Compound	Symmetry	Case	Functional	Theoretical lowest direct band-gap energy E_dir [eV]	observed
Ba2GaO8Sc3	P3, No. 143	constrained to the Ba2Al3GaO8 lattice	HSE06 hybrid DFT	5.236	-
wolframite-type GaO4Ta	-	+3% equibiaxial strain in (001), other strain components zero	mBJ	5.081	-
GeO2	I41/amd, No. 141	-	HSE06@PBE	4.780	GeO2 (rutile, P42/mnm): band gap 4.68 eV (10 K, optical absorption)
Au2CaS4Si	I222, No. 23	-	HSE06 hybrid DFT	3.095	-
C2F3N	Cmc21, No. 36	pressure: 3 GPa	r2SCAN+D4	7.419	-
ordered Cs0.75Rb0.25F	Im-3m, No. 229	-	HSE06@PBE	8.304	-
AlSBr	C2/m	-	evGW0@PBEsol	5.772	-
ordered SnSe0.25S1.25Te0.5	P1, No. 1	-	HSE06+D3(BJ)	0.543	-